[PBEsol] CsMnCl3 in Pm-3m, -3% biaxial strain in the (001) plane: average volume per atom = 24.2 Å³ per atom; vs expt.: unstrained CsMnCl3 (R3m): volume = 28.11 Å³/atom (diffraction)
[PBEsol] CrRh4NiZn2 in P4/mmm: average volume per atom = 12.7 Å³ per atom
[mTASK] LiTaTe2 in P63/mmc: CBM effective mass = 0.43 m0
[EAM (force field)] PtAuAg10 in Cm, -0.8% uniaxial strain along [010]: average volume per atom = 16.7 Å³ per atom
[HISS] NiPd4In in Cmmm, at 1.5 GPa (remark: doubtful: it relaxed to a cell whose proportions differ from the given one's by over 8%): density of electronic states g(E) within roughly 0.2 eV on either side of the Fermi level = 0.242 states/eV per atom, electron spin polarization in an energy window around EF = 0.50 %, maximum atom-resolved spin moment = 0.985 Bohr magnetons
[WC] CaTiH6 in R-3m (remark: doubtful: it relaxed to a cell whose proportions differ from the given one's by over 8%): average volume per atom = 8.5 Å³ per atom
[AM05] B2 rhodium aluminide in Pm-3m, +1.5% biaxial strain in the (001) plane: average volume per atom = 13.3 Å³ per atom
[PBEsol] YLiO2 in P63/mmc: stiffness matrix element C44 = -1.05 GPa
[DD-RSH-CAM] K3AlP2 in C2/c: calculated lowest direct bandgap = 2.689 eV
[TM] K2TaAlO6 in I4/mmm: density of electronic states g(E) within roughly 0.4 eV on either side of the Fermi level = 0.672 states/eV per atom
[PBEsol] Mg2HgBN3 in I4/mmm: density of electronic states g(E) within roughly 0.4 eV on either side of the Fermi level = 0.168 states/eV per atom, Hill shear modulus = 25.54 GPa, Hill-averaged Young's modulus = 71.39 GPa, stiffness matrix element C11 = 140.6 GPa, stiffness matrix element C12 = 127.8 GPa, stiffness matrix element C13 = 91.23 GPa
[PBEsol] Sc3S4 in C2/m: average volume per atom = 19.3 Å³ per atom
[PBEsol] hafnium(IV) silicate in F-43m, -1.2% uniaxial strain along [110]: average volume per atom = 23.0 Å³ per atom; vs expt.: unstrained HfSiO4 (I41/amd): volume = 10.73 Å³/atom (diffraction)
[PBEsol] Hf3GeN in Cmcm, +0.8% biaxial strain in the (100) plane: average volume per atom = 15.9 Å³ per atom
[HSE06] NbNi2Al8 in Immm, +3% biaxial strain in the (100) plane: density of electronic states g(E) within roughly 0.4 eV on either side of the Fermi level = 0.235 states/eV per atom, E_strain = 15.72 meV/atom, mean in-plane stress σ∥ (positive = tensile) = 5.419 GPa
[MACE-MPA-0 (machine-learned potential)] AgAuIn4 in Amm2: E_form = -0.06 eV atom⁻¹
[r²SCAN] Cd3Mg2SSe4 in R3m: average volume per atom = 27.1 Å³ per atom
[PBEsol] ZnNbVO6 in Cm, +2% uniaxial strain along [100]: calculated lowest direct bandgap = 2.311 eV
[r2SCAN0] Cu2MnSiS3Se in Cm: calculated band gap Eg = 3.48 eV
[LDA] NiAg6 in I4/mmm: density of electronic states g(E) within roughly 0.2 eV on either side of the Fermi level = 0.464 states/eV per atom
[r²SCAN] Zr3GeN in Cmcm: unit-cell parameter a = 3.495 angstrom, lattice parameter b = 11.18 angstrom, unit-cell parameter c = 8.643 angstrom, ρ = 7.086 g/cc, ⟨dNN⟩ = 2.377 angstrom
[vdW-DF2] rock-salt AgCl in Fm-3m: K0 = 49 GPa; vs expt.: bulk modulus = 44.19 GPa (rock salt, single crystal, 293 K, adiabatic, ultrasonic pulse)
[DD-RSH-CAM] Mg2TiSiN4 in Pmn21, +1% biaxial strain in the (001) plane: calculated band gap Eg = 4.68 eV
[PBEsol] La3YIn4 in P4/mmm, +4.5% uniaxial strain along [100], other dimensions held: density of electronic states g(E) within roughly 0.2 eV on either side of the Fermi level = 0.604 states/eV per atom, E_strain = 10.90 meV/atom, σ (uniaxial, tension positive) = 2.609 GPa
[r²SCAN] BaCaMo2O8 in I-4: calculated lowest direct bandgap = 4.059 eV
[HSE06+D3(BJ)] C6N6O3 in P21/c, at 6 GPa (remark: without LO-TO splitting): highest Γ-point phonon frequency = 2417 1/cm
[DD-RSH-CAM] C14N2H6TeSe in P1: calculated lowest direct bandgap = 2.716 eV
[PBEsol] TiMnPd6 in P4/mmm, at 10 GPa: unit-cell parameter a = 3.801 angstrom, unit-cell parameter c = 7.613 angstrom, ρ = 11.20 g/cc, ⟨dNN⟩ = 2.682 angstrom, ⟨d⟩ from the Ti site to its 12 NNs = 2.683 angstrom
[WC] MgAg2TeSe4 in Cmmm: density of electronic states g(E) within roughly 0.4 eV on either side of the Fermi level = 0.527 states/eV per atom
[r²SCAN] TeSe3O8 in C2: average volume per atom = 14.3 Å³ per atom
[MACE-MPA-0 (machine-learned potential)] BaSrCrSnO6 in F-43m, +1.5% biaxial strain in the (001) plane: E_strain = 1.623 meV/atom, mean in-plane stress σ∥ (positive = tensile) = 1.975 GPa
[PET-OMat-S (machine-learned potential)] Hf2ZrPd4Ge2Si2 in Immm: E_form = -0.82 eV atom⁻¹